Crystal  Space group  Case  Method  Remark  Result  experiment
orthorhombic ScRuSi  -  -  r2SCAN  -  lattice parameter a 6.6492 Å; unit cell dimension b 4.1573 Å; unit-cell parameter c 6.9241 Å  a = 6.622, b = 4.1, c = 7.044 Å (orthorhombic Co2P-type (TiNiSi-type), 300 K, powder XRD, on the paper's own axes)
wurtzite-type GaN with indium substituted on 16.7% of the cation sites  -  (0001) film, -3% epitaxial strain, one Ga40In8N48 SQS supercell  LDA  not checked against measurements  lattice parameter a 3.114 Å; c lattice parameter 5.313 Å  -
wurtzite-type GaN with antimony substituted on 8.33% of the cation sites  -  fully relaxed, single Ga44Sb4N48 SQS  HSE06  not checked against measurements  lattice parameter a 3.225 Å; c lattice parameter 5.241 Å  -
wurtzite-type Al0.67Sc0.33N with boron substituted on 16.7% of the cation sites  -  (0001) film, -1% epitaxial strain, one Al24Sc16B8N48 SQS supercell  r2SCAN  not checked against measurements  lattice parameter a 3.189 Å; c lattice parameter 4.918 Å  -
layered hexagonal (held flat) GaN  -  clamped to the wurtzite phase's (0001) plane at -3% biaxial strain  LDA  not checked against measurements  lattice parameter a 3.058 Å; c lattice parameter 5.804 Å  -
wurtzite-type AlN with chromium substituted on 25% of the cation sites  -  fully relaxed, single Al36Cr12N48 SQS  HSE06  not checked against measurements  lattice parameter a 3.168 Å; c lattice parameter 4.896 Å  -
polar orthorhombic (Pca21) ZrO2 with Y on 6.25% of the cation sites and compensating vacancies on 1.56% of the O sites  -  (111) film at -1% biaxial strain, one quasi-random Zr30Y2O63 cell  r2SCAN  not checked against measurements  lattice parameter a 5.267 Å; cell length b 5.071 Å; c lattice parameter 5.118 Å  -
wurtzite-type Al0.67Sc0.33N with yttrium substituted on 16.7% of the cation sites  -  fully relaxed, single Al24Sc16Y8N48 SQS  PBEsol  not checked against measurements  lattice parameter a 3.413 Å; c lattice parameter 4.954 Å  -
orthorhombic TiRuSi  Ima2  lattice parameters ordered b > a > c  r2SCAN  -  lattice parameter a 7.053 Å; unit cell dimension b 11.143 Å; unit-cell parameter c 6.458 Å  a = 7.035, b = 11.192, c = 6.473 Å (diffraction, on the paper's own axes)
Y,Ti-codoped polar orthorhombic (Pca2_1) Hf0.5Zr0.5O2 with Y on 6.25% and Ti on 3.12% of the cation sites and compensating vacancies on 1.56% of the O sites  -  fully relaxed, single Zr15Hf14Y2TiO63 SQS  LDA  not checked against measurements  lattice parameter a 5.192 Å; cell length b 5.018 Å; c lattice parameter 5.039 Å  -
ZrP  Fm-3m  -  RPBE  -  lattice parameter a 5.3193 Å  a = 5.27 Å (NaCl type)
wurtzite-type AlN with scandium substituted on 33.3% of the cation sites  -  (0001) film, 0% epitaxial strain, one Al32Sc16N48 SQS supercell  r2SCAN+rVV10  not checked against measurements  lattice parameter a 3.262 Å; c lattice parameter 4.996 Å  -